Computed values

## β-MoGe2, hafnium atom occupying a molybdenum lattice site, substitution level 1/16
DFT-PBEsol results
substitution energy: -0.13 eV

## Ga2Al3Sb4P [Cm]
hybrid DFT (HSE06) results
average nearest-neighbor distance around Sb (CN = 4): 2.652 Å
average nearest-neighbor distance around P (CN = 4): 2.436 Å

## tetragonal Mg2HgZnTe4 [P-4m2], gallium atom occupying a zinc lattice site, substitution level 1/4
DSH results
maximum spin magnetic moment on a single atom: 0.222 μB

## Y3PtAl3Ge2 [P-62m], (10-10) surface, 12.0 Å film
r²SCAN+D3(BJ)+SOC results
specific surface energy: 1.29 J m⁻²

## trigonal TiMn2O6 [P-31m], (10-10)-oriented surface, 4.1 Å slab
hybrid DFT (HSE06) results
remark: not the ground state
conduction band minimum below the vacuum level: 6.52 eV

## γ-Y2Si2O7 [P21/c], Ga substituting for Si, 1 in 8
DFT (r2SCAN) results
total spin moment m_s of the cell: 1 μB
maximum spin magnetic moment on a single atom: 0.654 μB

## Zr3TiCo4Ni4Zn4 [I-42m]
DFT (r2SCAN) results
theoretical density: 8.261 g/cm3
avg. NN distance r_NN: 2.535 Å
cell parameter a: 5.734 Å
c-axis length: 12.88 Å
average nearest-neighbor distance around Ti (CN = 12): 2.612 Å
average nearest-neighbor distance around Zr (CN = 12): 2.707 Å

## cubic TiCu2Ga [Fm-3m], (110)-oriented surface, 6.3 Å slab
DFT (r2SCAN) results
work function φ: 4.63 eV

## cubic Ba2ScSbO6 [Fm-3m], phosphorus atom occupying an oxygen lattice site, substitution level 1/24
r²SCAN+D3(BJ)-ATM results
total spin moment m_s of the cell: 1 μB
maximum spin magnetic moment on a single atom: 0.416 μB

## rhombohedral RbSbTe2 [R3m]
PET-MAD-S 1.6 (machine-learned potential) results
lowest zone-center optical phonon frequency (negative if imaginary): 42.48 cm-1

## tetragonal Mg4RhGa [I4/mcm], lead atom occupying a gallium lattice site, substitution level 1/4
hybrid DFT (HSE06) results
remark: doubtful: it includes the strain energy of another functional's geometry
substitution energy: 0.46 eV

## Cu8Al, (100) thin film, ~8 Å thick ({110} of the parent cubic lattice)
DFT-PBEsol results
calculated E_g: 0.00 eV

## In2Al4N5As [P3m1], Zn substituting for In (site 1 of 2), 1 in 6
hybrid DFT (HSE06) results
calculated energy gap between occupied and unoccupied states: 0.000 eV

## Sr5Ca3Ni4 [P1]
DFT (r2SCAN) results
calculated E_g: 0.00 eV

## tetragonal Sc2InAlN4 [P4mm], (110)-oriented surface, 4.5 Å slab
HISS results
ionization energy: 4.67 eV

## AgAlSSe [I212121], Mg substituting for Al, 1 in 8
hybrid DFT (HSE06) results
remark: doubtful: it includes the strain energy of another functional's geometry
substitution energy: 1.17 eV

## rhombohedral Ba2Au6ZnGa [R-3m]
BEEF-vdW results
average DOS within approximately ±0.4 eV of the Fermi level: 0.403 states/eV per atom

## TiS3 [P21/m], Sc substituting for Ti, 1 in 8
HSE06+D3(BJ) results
calculated width of the largest electronic gap close to E_F: 1.068 eV
calculated energy gap between occupied and unoccupied states: 0.000 eV
experimental value: undoped TiS3 (P21/m): band gap = 1.0 eV

## CaGe2O5 [Pbam], Zn substituting for Ge (6-fold site), 1 in 8
hybrid DFT (HSE06) results
calculated width of the largest electronic gap close to E_F: 2.748 eV
calculated energy gap between occupied and unoccupied states: 0.526 eV
total spin moment m_s of the cell: 2 μB
maximum spin magnetic moment on a single atom: 0.477 μB

## ScRuNiZn [F-43m]
hybrid DFT (HSE06) results
average DOS within approximately ±0.2 eV of the Fermi level: 0.419 states/eV per atom
mean magnitude of the group velocity on the Fermi surface: 6.577 10⁵ m/s

## Cu6InO8 [Fm-3m], C substituting for O, 12.5% C
DFT (r2SCAN) results
average DOS within approximately ±0.4 eV of the Fermi level: 0.387 states/eV per atom

## orthorhombic ordered GaSb0.5P0.5 [Pmc2_1]
DFT (LDA) results
remark: doubtful: it includes the strain energy of another functional's geometry
alloy formation enthalpy from the P63mc parent compounds GaP and GaSb: 39.47 meV per atom

## BaYF5 [P4/mmm], Ti substituting for Y, 1 in 4
TASK results
total spin moment m_s of the cell: 0.998 μB
maximum spin magnetic moment on a single atom: 0.972 μB

## monoclinic CsRbH2Br2Cl2 [C2]
DFT (r2SCAN) results
elastic Debye temperature θ_D: 140.9 K